N12-SX run on InAgTe2 (space group P-4m2), gallium replacing indium, 1/8 substitution finished: computed widest DOS gap near the Fermi level EF = 0.656 eV, computed energy of the lowest unoccupied state relative to the highest occupied state = 0.656 eV [lab value: undoped InAgTe2 (I-42d): band gap = 0.96 eV]
DD-RSH-CAM run on Ca2SeTe (space group P4/mmm), neutral tellurium-on-selenium antisite defect, 32-site supercell finished: computed widest DOS gap near the Fermi level EF = 2.958 eV, computed energy of the lowest unoccupied state relative to the highest occupied state = 2.958 eV
HSE06 run on alpha-As2Te3 (space group C2/m), Cd substituting for Te (site 3 of 3), 1 in 18 finished: computed widest DOS gap near the Fermi level EF = 0.633 eV, computed energy of the lowest unoccupied state relative to the highest occupied state = 0.633 eV [lab value: undoped As2Te3 (C2/m): band gap = 1.0 eV (298 K)]
TASK run on K5HBr4 (space group I4/mmm), rubidium replacing potassium (next to 6 Br), 1/15 substitution finished: computed widest DOS gap near the Fermi level EF = 6.197 eV, computed energy of the lowest unoccupied state relative to the highest occupied state = 6.197 eV